DFT results

PET-OMat-S (machine-learned potential) run on tetragonal Al3Ru2Nb [P4/mmm, tetragonal], [001]–[100] shear strain: +3.38% finished: elastic strain energy = 5.614 meV/atom, σ_shear = 3.631 GPa
optPBE-vdW run on trigonal Al6CuNiPt2 [P3m1, trigonal] finished: theoretical bandgap energy = 0.00 eV
PET-MAD-S 1.6 (machine-learned potential) run on monoclinic SnZrS2Se2 [Cm, monoclinic], +3% (010) biaxial strain finished: elastic strain energy = 11.47 meV/atom, average in-plane stress (tensile positive) = 2.334 GPa
r2SCAN+rVV10 run on K3LuH2F4 [C2/m] finished: theoretical minimum direct band gap = 4.829 eV
DFT (r2SCAN) run on monoclinic Bi3Hg3Te5Se [Cm, monoclinic] finished: average DOS within approximately ±0.4 eV of the Fermi level = 0.316 states/eV per atom, Voigt-Reuss-Hill Poisson ratio ν_VRH = 0.313, v_L (polycrystal) = 2.420 km/s, v_t (polycrystal) = 1.262 km/s, Debye characteristic temperature from elastic data = 132.7 K
DFT (LDA) run on pyrite-type SiO2 [Pa-3] finished: V/N = 7.2 Å^3/atom; vs experimental value: SiO2 (P3221): volume 12.56 Å³/atom (298 K, diffraction)
HSEsol run on C3H12GaN [R3m], at 6 GPa finished: theoretical bandgap energy = 6.41 eV
hybrid DFT (HSE06) run on Mg5ZnSe3Te3 [P3m1], -0.75% biaxial strain in the (11-20) plane finished: theoretical minimum direct band gap = 2.532 eV, direction-averaged hole mass m_h (harmonic mean) = 0.407 m_e, elastic strain energy = 0.728 meV/atom, average in-plane stress (tensile positive) = -0.509 GPa
DFT (LDA) run on orthorhombic Al2InAs3 [Imm2, orthorhombic], uniaxial [001] strain of -1% finished: electron effective mass = 0.08 m_e
PET-OMat-S (machine-learned potential) run on tetragonal NbTiSb [P4/nmm, tetragonal] finished: Debye characteristic temperature from elastic data = 371.6 K
DFT-PBEsol run on SbNi2GaO6 [R3] (remark: doubtful: the gap is so narrow that the bands may be inverted) finished: direction-averaged hole mass m_h (harmonic mean) = 3.502 m_e
PBEsol+SOC run on tetragonal Pt2CoSc3 [P4/mmm, tetragonal] finished: average DOS within approximately ±0.2 eV of the Fermi level = 0.598 states/eV per atom, largest on-site spin moment = 0.583 μB, maximum absolute local orbital moment = 0.039 μB